We ran r2SCAN+rVV10 on CsLiBe₂Cl₆ (P1) and found that its net magnetic moment is 0.00 μB per atom.

We ran r²SCAN on Na₃SbSeS₃ (R3m) and found that its formation energy is -0.92 eV per atom.

We ran r2SCAN, for the best-conducting or the mean polarisation on CaLuPd2 (Fm-3m) and found that its energy of the lowest plasmon for the best-conducting or the mean polarisation is 10.60 eV.

We ran GGA-PBEsol on NbPdSn (F-43m) (wavelength: 633, thickness: 10) and found that its yellowness b* is 4, its chroma C* is 5, its share of sunlight that a flat surface absorbs is 49 %, its transmittance of daylight through a film 10 nm thick is 11 %, its width of the hyperbolic range of photon energy is 0.00 eV and its contrast of the reflectance between polarisations at 633 nm is 0 points.

When NbP₅O₁₅ (P1) is calculated with r²SCAN, the static dielectric constant is 7.8.

When Hg₃SnF₆ (P-1) is calculated with r2SCAN+rVV10, the density is 8.13 g/cm³ and the cohesive energy is 3.04 eV/atom.

We ran r2SCAN+rVV10 on delafossite platinum cobaltate and found that its net magnetic moment is 0.00 μB per atom.

We ran r²SCAN on CsTaWN₄ (P31c) and found that its net magnetic moment is 0.00 μB per atom.

We ran r²SCAN on Ca₂Hg (Pnma) and found that its density is 4.98 g/cm³, its energy above competing phases is -14 meV/atom, its cohesive energy is 1.99 eV/atom and its states at Fermi level is 0.80 per eV per atom.

We ran GGA-PBEsol on LuPt2In (Fm-3m) and found that its density is 15.48 g/cm³ and its states at Fermi level is 0.42 per eV per atom.

When PaRh₂P₂ (P-3m1) is calculated with r²SCAN, the volume is 17.1 Å³ per atom.

We ran r²SCAN on ThIr₂ (I-42d) and found that its net magnetic moment is 0.00 μB per atom.

We ran r²SCAN on GaAl₂ (P-6m2) and found that its density is 4.20 g/cm³, its cohesive energy is 3.27 eV/atom and its states at Fermi level is 0.362 per eV per atom.

When BiAl(BO3)2 (R-3c) is calculated with r²SCAN, the volume is 10.2 Å³ per atom.

We ran r2SCAN+rVV10 on LiAu₃S₂ (Cccm) and found that its mean electron effective mass is 0.33 electron masses.

We ran GGA-PBEsol on Mo₂PdAl₂B₂ (Cmmm) and found that its density is 7.51 g/cm³ and its states at Fermi level is 0.31 per eV per atom.

We ran r2SCAN+rVV10 on B2As4O9 (P63) and found that its density is 3.41 g/cm³, its energy above competing phases is 95 meV/atom and its cohesive energy is 5.00 eV/atom.

We ran r²SCAN on Hg2WTe2O8 (P-1) and found that its static dielectric constant is 13.3.

We ran GGA-PBEsol on YSn₂ (I4₁/amd) and found that its formation energy is -0.67 eV per atom. Experimentally, YSn2 (Cmcm) has a formation enthalpy of -0.6721 eV/atom (direct isoperibol calorimetry).

We ran optB86b-vdW on PdBr₂F (Immm) and found that its volume is 21.7 Å³ per atom.

We ran r²SCAN on LiZnGa (Pnma) and found that its density is 5.27 g/cm³, its cohesive energy is 2.20 eV/atom and its states at Fermi level is 0.176 per eV per atom.

We ran r²SCAN on potassium tetrafluoroborate (KBF₄) (F-43m) and found that its electronic permittivity is 1.73.

When PbSnTe₂ (R-3m) is calculated with r2SCAN with spin-orbit coupling, the inversion energy by r2SCAN (negative if inverted) is 0.02 eV.

When tetrarooseveltite (bismuth arsenate) is calculated with r²SCAN, the static dielectric constant is 33.2.

We ran linear response in PBEsol on TcBe2 (P63/mmc) and found that its electron-phonon coupling λ is 0.45.

We ran rev-vdW-DF2 on α-gallium germanium telluride and found that its formation energy is -0.22 eV per atom.

When YMg₂Cd (F-43m) is calculated with GGA-PBEsol, the density is 4.54 g/cm³ and the states at Fermi level is 0.44 per eV per atom.

When YbIrIn₅ (P4/mmm) is calculated with GGA-PBEsol, the PBEsol gap of the bands other than f, at the valence in the Hubbard-I limit is 0.0 eV.

When NaTi₂CO₂ (P-3m1) is calculated with r2SCAN+rVV10, the volume is 10.3 Å³ per atom.

When LiCuAl₂ (Fm-3m) is calculated with phonons alone in r2SCAN, at 300 K, the mean free path of electrons at 300 K in r2SCAN is 18.1 nm.

When rhodium dihydride (RhH₂) (P6₃mc) is calculated with PBEsol with the coupling to phonons, the Sommerfeld coefficient γ is 2.51 mJ/(mol K²).

We ran vdW-DF3-opt2 on CaPbClF₃ (P4/nmm) and found that its net magnetic moment is 0.00 μB per atom.